## Al5Ti3 (Pmm2, No. 25)
HSE06 results
remark: doubtful: it includes the strain energy of another functional's geometry
E_f: -0.26 eV per atom

## Ag2SrTe2 (P-3m1, No. 164)
WC results
remark: doubtful: the cell is unstable against strain in DFT
elastic stiffness coefficient c11: 53.23 GPa
elastic stiffness coefficient c12: 58.16 GPa
elastic stiffness coefficient c13: 37.34 GPa
elastic stiffness coefficient c33: 64.36 GPa
elastic stiffness coefficient c44: -27.09 GPa

## TaLuN2O (Ima2, No. 46), on the lattice of LaTaN2O
DSH+SOC results
calculated E_gap: 2.62 eV

## SrAgZnAl2 (Imm2)
HSE06 results
DOS near EF (about ±0.2 eV): 0.395 states/eV per atom

## CrB4 (Immm), -1.6% biaxial strain in the (001) plane
PET-OMAD-S (machine-learned potential) results
volume per atom: 7.1 Å³ per atom
experiment: unstrained CrB4 (Immm): volume = 7.45 Å³/atom (diffraction)

## SnCuHf (P-6m2, No. 187)
optB88-vdW results
DOS near EF (about ±0.2 eV): 0.402 states/eV per atom

## BiAg2SbSe4 (P2/m, No. 10)
LMBJ results
hole effective mass (harmonic mean over directions): 0.407 m0

## ordered Sc0.75Al0.25N (Pm-3m, No. 221)
HSE06 results
calculated E_gap: 1.45 eV

## ZrTiZn4 (F-43m), +2.25% biaxial strain in the (001) plane
PBEsol results
frequency of the lowest Γ-point optical mode (negative values denote imaginary frequencies): 93.64 cm-1

## GaRh3 (Pm-3m, No. 221)
PBEsol results
B0: 246 GPa

## VAgSi2 (P4/mmm)
r²SCAN results
E_f: 0.12 eV per atom

## Cr7Ta (I4/mmm, No. 139)
r²SCAN+rVV10 results
volume per atom: 12.1 Å³ per atom

## La2Mg3Ba (P4/mmm, No. 123)
r²SCAN results
volume per atom: 34.7 Å³ per atom

## Ga4InCuS8 (P-42m, No. 111)
SG4 results
average electron effective mass: 0.19 m0

## LaScRu (P4/nmm)
PET-MAD-S 1.6 (machine-learned potential) results
remark: doubtful: it relaxed to a cell whose proportions differ from the given one's by over 8%
elastic stiffness coefficient c44: 12.83 GPa
ν (Hill average): 0.400

## CuPb2O2F2 (I4/mmm, No. 139)
vdW-DF2 results
E_f: -1.73 eV per atom

## Ga2AlAs3 (C2221)
PBEsol results
aggregate compressional wave velocity VP: 5.144 km/s
shear sound speed (polycrystalline): 2.963 km/s
Debye temperature from elastic constants: 345.8 K

## Al2GaLuSe6 (R3m, No. 160)
PBEsol results
remark: without LO-TO splitting
highest optical phonon frequency at Γ: 430 cm-1

## Ge2As2S5 (P-3m1, No. 164)
LDA results
remark: without LO-TO splitting
highest optical phonon frequency at Γ: 317 cm-1

## LaPdGe2Sn (I4mm, No. 107)
HSE06 results
B0: 89 GPa

## Ni4HgSb (C2/m)
MACE-MPA-0 (machine-learned potential) results
B0: 133 GPa

## 10H-SiC (P3m1, No. 156), +1% biaxial strain in the (10-10) plane
GFN1-xTB (tight binding) results
volume per atom: 11.5 Å³ per atom
experiment: unstrained SiC (P3m1): volume = 10.34 Å³/atom (diffraction)

## SrCu2Te2 (I4/mmm), +2.4% uniaxial strain along [100]
HSE06 results
remark: without LO-TO splitting
highest optical phonon frequency at Γ: 137 cm-1

## PbBaF6 (R-3, No. 148)
PBEsol results
volume per atom: 15.0 Å³ per atom
experiment: PbBaF6 (R-3m): volume = 15.08 Å³/atom (diffraction)

## SnYSb2 (P4/mmm, No. 123)
vdW-DF2 results
volume per atom: 33.6 Å³ per atom

## AlCuCo2 (Fm-3m, No. 225), on the lattice of Rh2CuAl
MACE-MPA-0 (machine-learned potential) results
remark: without LO-TO splitting
highest optical phonon frequency at Γ: 219 cm-1

## Fr2K2OBr2 (I4/mmm)
HSE06 results
length of lattice vector a: 5.361 Å
unit-cell parameter c: 18.44 Å
crystallographic density Dx: 4.387 g/cm³
average nearest-neighbor distance: 2.968 Å
mean nearest-neighbour (NN) distance of bromine for a coordination number of 9: 3.730 Å

## CaSr3Sb4N4 (Cm, No. 8)
PBEsol results
volume per atom: 22.5 Å³ per atom

## Au2Sr (Fd-3m, No. 227)
optB86b-vdW results
E_f: -0.61 eV per atom

## PtSnTe4 (Imma, No. 74)
PET-OMAD-S (machine-learned potential) results
volume per atom: 29.2 Å³ per atom

## PtMgSi (P4/nmm, No. 129)
PBEsol results
remark: doubtful: the cell is unstable against strain in DFT
elastic stiffness coefficient c11: 134.8 GPa
elastic stiffness coefficient c12: 45.28 GPa
elastic stiffness coefficient c13: 90.58 GPa
elastic stiffness coefficient c33: 190.6 GPa
elastic stiffness coefficient c44: 33.85 GPa

## Au2BaBAs (I4mm, No. 107)
PET-OMat-S (machine-learned potential) results
volume per atom: 24.2 Å³ per atom